In experiments on bulk HfO2 (monoclinic, P21/c), the band gap is 5.8 eV. We ran DFT (PBE) on the (100) surface of HfO2 (P42/nmc) (19.5 Å film) and found that its computed band gap is 3.88 eV. We ran r2SCAN+rVV10 on intermetallic Mo<sub>2</sub>WSn<sub>6</sub> (No. 21) and found that its computed band gap is 0.29 eV. We ran HSE06@PBE on CsRbH<sub>2</sub> (cesium rubidium hydride) (No. 123) and found that its computed band gap is 2.99 eV. When a (10-10)-oriented slab of TaN (tantalum nitride) (about 8 Å thick, with W for the outermost Ta) is calculated with WC, the computed band gap is 0.00 eV. In experiments on WTe2 (1T'), the band gap is 0.06 eV (monolayer, film, epitaxial, approximate, spin-orbit gap, STS and ARPES). When 2H-WTe<sub>2</sub> (No. 194) is calculated with rev-vdW-DF2, the computed band gap is 0.82 eV. Experiment gives bulk LaLuO3 (perovskite, Pnma) an optical gap of 5.6 eV. We ran PBE0@PBE on a (11-20) slab of LaLuO<sub>3</sub> (lanthanum lutetium oxide) (No. 156) (7.5 Å film) and found that its computed band gap is 5.08 eV. We ran HSE06 hybrid DFT on ZrTi3O8 (P1) (remark: doubtful: the cells may differ in a second way, such as a distortion that only some of them made, so their differences needn't come from the stated change) and found that its computed band gap is 3.83 eV. When an ultrathin sheet of Sn<sub>2</sub>S<sub>3</sub>Se (No. 8) (3 layers) is calculated with PBE+D3, the computed band gap is 0.85 eV. When KTlCl2 (P4/mmm) is calculated with WC, the computed band gap is 2.77 eV. When the GeSiO<sub>4</sub>(010) surface (No. 65) (6.1 Å film) is calculated with PBE+D3(BJ), the computed band gap is 2.42 eV. As measured, MoSSe (Janus 1H monolayer, P3m1) has an optical gap of 1.75 eV (monolayer, 77 K, photoluminescence). We ran optB86b-vdW on 3R-MoSSe (No. 160) and found that its computed band gap is 0.65 eV. In experiments on bulk IrAs2 (P21/c), the optical gap is 1.0 eV (298 K, approximate). We ran HSEsol on the (001) surface of iridarsenite (IrAs2) (P21/c) (11.4 Å film) and found that its computed band gap is 0.00 eV. Measurements on bulk MgTiO3 (geikielite, R-3) find a band gap of 3.7 eV. When the ilmenite MgTiO<sub>3</sub>(0001) surface (14.0 Å film) is calculated with HSEsol, the computed band gap is 3.74 eV. When the (11-20) surface of IrCu (R-3m) (8.0 Å film) is calculated with LDA (VWN), the computed band gap is 0.00 eV. We ran HSE03 on the (110) surface of Si2CGe (I-42d) (3.5 Å film) and found that its computed band gap is 1.12 eV. When a (110) slab of CdZnTe<sub>2</sub> (cadmium zinc telluride) (No. 122) (4.5 Å film) is calculated with DFT (PBEsol), the computed band gap is 2.16 eV. When the SiGe<sub>2</sub>N<sub>4</sub>(010) surface (No. 11) (6.0 Å film) is calculated with DFT-LDA, the computed band gap is 1.45 eV. Experiment gives bulk CsCl (Pm-3m) a band gap of 8.2 eV. We ran HSE06@PBE on a (110) slab of CsCl (cesium chloride) (No. 221) (8.4 Å film) and found that its computed band gap is 5.63 eV. We ran HSE06@PBE on the Ga<sub>3</sub>P<sub>2</sub>As(11-20) surface (No. 156) (5.8 Å film) and found that its computed band gap is 0.94 eV. When CrSBr (Pmmn) is measured, the optical gap is 1.33 eV (film, 2 layers, 4 K, micro-photoluminescence). We ran HSE06 hybrid DFT on a sheet of CrSBr (Pmmn) (2 layers) and found that its computed band gap is 1.83 eV. We ran DFT-LDA on the intermetallic Ni<sub>2</sub>Al<sub>5</sub>(100) surface (No. 12) (8.9 Å film) and found that its computed band gap is 0.00 eV. As measured, bulk TiN (rock-salt (B1), Fm-3m) has a band gap of 0 eV (a metal, no gap). We ran LDA (VWN) on the rocksalt TiN(001) surface (6.3 Å film) and found that its computed band gap is 0.00 eV. We ran r2SCAN+D3(BJ) on Li<sub>3</sub>As (lithium arsenide) (No. 191) and found that its computed band gap is 1.28 eV. When 1T-CrTe<sub>2</sub> is calculated with RPBE, the computed band gap is 0.00 eV.